We ran PBE0@PBE on a freestanding sheet of Ga2SeS and found that its calculated bandgap energy is 3.57 eV.
When hexagonal Ge3Sn (P-6m2, hexagonal) is calculated with r2SCAN meta-GGA, the calculated bandgap energy is 0.00 eV.
We ran PBE0 on rhombohedral LaScBiAlO6 (R3, rhombohedral) (+5.4% shear strain between [11-20] and [1-100]) and found that its calculated bandgap energy is 4.17 eV.
We ran rev-vdW-DF2 on Ge2SbGaS5 (P3m1) and found that its calculated bandgap energy is 0.26 eV.
We ran PBE0 on monoclinic aluminium chloride (AlCl3) (C2/m, monoclinic) (-1% uniaxial strain along [010]) and found that its calculated bandgap energy is 7.33 eV.
We ran PBE0@PBE on trigonal Rb4PtPdC4 (P-3m1, trigonal) (+1.5% biaxial strain in the (0001) plane) and found that its calculated bandgap energy is 2.97 eV.
Experimentally, unstrained ZnS (8H, P63mc) has a band gap of 3.83 eV. When 8H-ZnS (P63mc) (+3% uniaxial strain along [0001]) is calculated with PBE+D3(BJ), the calculated bandgap energy is 1.87 eV.
Experimentally, unstrained SiO2 (quartz, P3121) has a band gap of 9.0 eV (approximate). We ran HSE06@PBE on coesite (silica) (C2/c, monoclinic) (-1.5% biaxial strain in the (001) plane) and found that its calculated bandgap energy is 7.73 eV.
We ran GW (G₀W₀@PBEsol) on trigonal SnSi4C5 (P3m1, trigonal) (+1.5% biaxial strain in the (0001) plane) and found that its calculated bandgap energy is 1.75 eV.
When monoclinic Co2GeSi (P2_1, monoclinic) (+4.5% uniaxial strain along [100]) is calculated with DFT-LDA, the calculated bandgap energy is 0.00 eV.
We ran PBE0@PBE on orthorhombic SnGeSi2O8 (Immm, orthorhombic) (+2% uniaxial strain along [100], other dimensions held) and found that its calculated bandgap energy is 4.93 eV.
We ran DFT (PBE) on rhombohedral VCo3GeSi3 (R3, rhombohedral) and found that its calculated bandgap energy is 0.00 eV.
Experimentally, MoWS4 (alloy, P63/mmc) has a band gap of 1.4 eV (photoluminescence at ambient conditions). We ran rev-vdW-DF2 on MoWS4 (P-6m2) and found that its calculated bandgap energy is 0.90 eV.
We ran TPSS on trigonal Ge5Si3 (P3m1, trigonal) (at 1 GPa) and found that its calculated bandgap energy is 0.41 eV.
When trigonal MgGe2SnO5 (P3m1, trigonal) is calculated with optB88-vdW, the calculated bandgap energy is 0.00 eV.
When rhombohedral Sc3In2N5 (R-3m, rhombohedral) (-0.75% biaxial strain in the (0001) plane) is calculated with HSE06 hybrid DFT, the calculated bandgap energy is 2.28 eV.
We ran DFT (PBEsol) on orthorhombic CdZn9 (Amm2, orthorhombic) (at 2.5 GPa) and found that its calculated bandgap energy is 0.00 eV.
We ran HSE06@PBE on rhombohedral Li4In3GaSe8 (R3m, rhombohedral) and found that its calculated bandgap energy is 0.93 eV.
When BaSrHfTiO6 (Pmm2) is calculated with PW91, the calculated bandgap energy is 2.51 eV.
We ran DFT (PBEsol) on tetragonal Ru4Pt2NiAl7 (P4mm, tetragonal) (at 2 GPa) and found that its calculated bandgap energy is 0.00 eV.
When monoclinic Ni3Zn3Ge2 (Pm, monoclinic) is calculated with DFT (PBE), the calculated bandgap energy is 0.00 eV.
We ran GW (G₀W₀@PBEsol) on trigonal Y2InN3 (P-3m1, trigonal) (on the lattice of Sc2InN3) and found that its calculated bandgap energy is 1.75 eV.
We ran SCAN on cubic CLLB (Cs2LiLaBr6) (Fm-3m, cubic) (on the lattice of Cs2LiLaCl6) and found that its calculated bandgap energy is 4.62 eV.
Measurements on unstrained AlAs (F-43m) find a band gap of 2.16 eV (298 K). When zinc-blende AlAs (F-43m) (+1.5% uniaxial strain along [111]) is calculated with HSE06@PBE, the calculated bandgap energy is 2.05 eV.